[DFT (PBEsol)] Li2Ga2SSe3 (C2): low-frequency dielectric constant = 8.5
[DFT (PBEsol)] ZrHf3Ba4O12 (P4/mmm, No. 123): low-frequency dielectric constant = 57.2
[DFT (r2SCAN)] TlPF4 (C2): low-frequency dielectric constant = 14.8
[DFT (r2SCAN)] CaWO4 (I41/a): low-frequency dielectric constant = 10.3 [measured: static permittivity 10.7 (powder, microwave permittivity measurement)]